Calculated properties

tetragonal LaC2 [I4/mmm] | DFT-r2SCAN | volume: 17.1 Å³ per atom [measured: volume = 16.95 Å³/atom (diffraction)]
LaYTa<sub>2</sub>O<sub>8</sub> [Cm, no. 8] | DFT-PBEsol | density: 6.307 g/cm³ | mean distance to the nearest neighbour: 1.986 Å | lattice constant a: 13.70 Å | lattice constant b: 3.981 Å | lattice constant c: 7.167 Å | β of the conventional cell: 104.8 °
β-InSe [P63/mmc] | DFT (LDA) (remark: doubtful: the gap is so narrow that the bands may be crossed or inverted) | calculated smallest direct gap: 0.112 eV [measured: band gap = 1.34 eV (as the energy of the lowest free exciton, at 17 K, by optical absorption, on a single crystal)]
Ba<sub>2</sub>SrNb<sub>3</sub>O<sub>9</sub> [P-3m1, no. 164] | DFT (LDA) (remark: doubtful: it includes the strain energy of another functional's geometry) | energy of mixing from SrNbO3 and BaNbO3 in the Pm-3m structure: 1.895 meV/atom
LiCdSn [P6<sub>3</sub>/mmc, no. 194], Zn<sub>Sn</sub>, dopant: Zn, 16.7% | DFT-PBE | density of states within about 0.4 eV of the Fermi level: 0.340 states/eV per atom
VMoWNbO<sub>8</sub> [Pmmm, no. 47] | DFT-PBE (remark: doubtful: it includes the strain energy of another functional's geometry) | energy of mixing from VW2NbO8 and VMo2NbO8 in the Pmmm structure: 1.493 meV/atom
ordered CrBr<sub>0.5</sub>Cl<sub>2.5</sub>, sheet | PW91 | formation energy: -1.23 eV per atom
ordered W<sub>0.5</sub>Mo<sub>0.5</sub>STe [Cm, no. 8], sheet, 1-layer slab | r²SCAN+D3(BJ) | formation energy: -0.49 eV per atom
alpha-tin monoxide [P4/nmm, no. 129], N<sub>O</sub>, 1/16 substitution | DFT (LDA) | density of states within about 0.4 eV of the Fermi level: 0.099 states/eV per atom
Cu2InAlO4 [R-3m], (11-20) surface, 6.1 Å film | DFT-PBE | calculated band gap: 0.26 eV
SiO2 [Cc], (010) surface, 4.4 Å film | DFT-PBEsol | ionization potential: 8.51 eV [measured: SiO2 (amorphous): ionisation energy = 9.4 eV]
IrSbS [Pmn21] | PET-MAD-S 1.6 (machine-learned potential) (remark: without LO-TO splitting) | highest zone-center phonon frequency: 336 cm⁻¹
GdCo<sub>4</sub>Ni [Cmmm, no. 65] | WC (remark: doubtful: it includes the strain energy of another functional's geometry) | energy of mixing from GdNi5 and GdCo5 in the P6/mmm structure: 3.395 meV/atom
BGaAlP<sub>3</sub> [Imm2, no. 44] | DFT-PBEsol | volume: 17.1 Å³ per atom
ordered Ge<sub>0.625</sub>Si<sub>0.375</sub> [P3m1, no. 156], H<sub>i</sub><sup>0</sup>, 32-atom host supercell | DFT-PBEsol (remark: doubtful) | net spin moment of the cell: 0.081 μB | largest spin moment on one atom: 0.003 μB
CoNiGeSi [P2<sub>1</sub>, no. 4], (100) surface, film thickness 9.1 Å | DFT-PBE | surface energy: 0.85 J/m²
Au<sub>2</sub>AgSn [P-6m2, no. 187], (11-20) surface, film thickness 8.3 Å | MACE-MPA-0 (machine-learned potential) | surface energy: 0.46 J/m²
Sb<sub>2</sub>STe<sub>2</sub> [R3m, no. 160], sheet, N = 2 layers | PBE+D3(BJ) | cleavage energy: 0.54 J/m²
ordered Sn<sub>0.5</sub>Si<sub>0.5</sub>SSe [Pm, no. 6], sheet, N = 2 layers | optB88-vdW (remark: doubtful) | ionization potential: 5.80 eV
SrAu<sub>2</sub>O<sub>4</sub> [I4<sub>1</sub>/a, no. 88], O<sub>i</sub><sup>0</sup>, 28-atom supercell, referenced to the pure elements | PBE+D3(BJ) (remark: doubtful: it includes the strain energy of another functional's geometry) | formation energy: 1.50 eV
TiCrSb<sub>2</sub>, (10-10) film, approximately 14 Å thick, with Bi on the outermost Sb sites | DFT-PBEsol | work function: 4.62 eV
diamond-cubic Ge [Fd-3m], P substituting for Ge, 1 in 32 | optB86b-vdW (remark: doubtful: it includes the strain energy of another functional's geometry) | substitution energy: 0.54 eV
WO3 [P4/nmm], neutral O interstitial, 32-atom cell, O-rich | DFT (LDA) (remark: doubtful: it includes the strain energy of another functional's geometry) | formation energy: 2.96 eV
ordered GeS<sub>0.5</sub>Te<sub>0.5</sub> [Cm, no. 8], (010) surface, film thickness 6.0 Å | DFT (LDA) (remark: doubtful: it includes the strain energy of another functional's geometry) | surface energy: 0.57 J/m²
ordered Zn<sub>0.25</sub>Cd<sub>0.75</sub>O [Pm-3m, no. 221] | DFT-PBE | bulk modulus: 133 GPa
fct CoPt | DFT-PBEsol | lattice constant a: 2.658 Å | lattice constant c: 3.657 Å [measured: a = 2.691, c = 3.684 Å (diffraction)]
Ga2TeSe [R3m], sheet, 1 layer | DFT-PBE (remark: doubtful) | ionization potential: 5.08 eV
ordered CsGaBr<sub>1.5</sub>Cl<sub>1.5</sub> [Fmm2, no. 42], (110) surface, film thickness 11.3 Å | DFT-HSE06 | calculated smallest direct gap: 1.783 eV
copper chromium disulfide [R3m, no. 160], Al<sub>Cr</sub>, 1/7 substitution | DFT-r2SCAN | net spin moment of the cell: 18 μB | largest spin moment on one atom: 3.044 μB
rhombohedral chromium(III) chloride [R-3, no. 148], sheet, 1-layer slab | DFT-HSE06 | net magnetic moment: 0.75 μB per atom
Pd<sub>2</sub>InSb [P4/mmm, no. 123], Al<sub>Sb</sub>, dopant: Al, 25% | DFT-PBEsol | density of states within about 0.4 eV of the Fermi level: 0.346 states/eV per atom
Al<sub>2</sub>NP [R-3m, no. 166], C<sub>N</sub>, 1/7 substitution | DFT-PBEsol | density of states within about 0.4 eV of the Fermi level: 0.176 states/eV per atom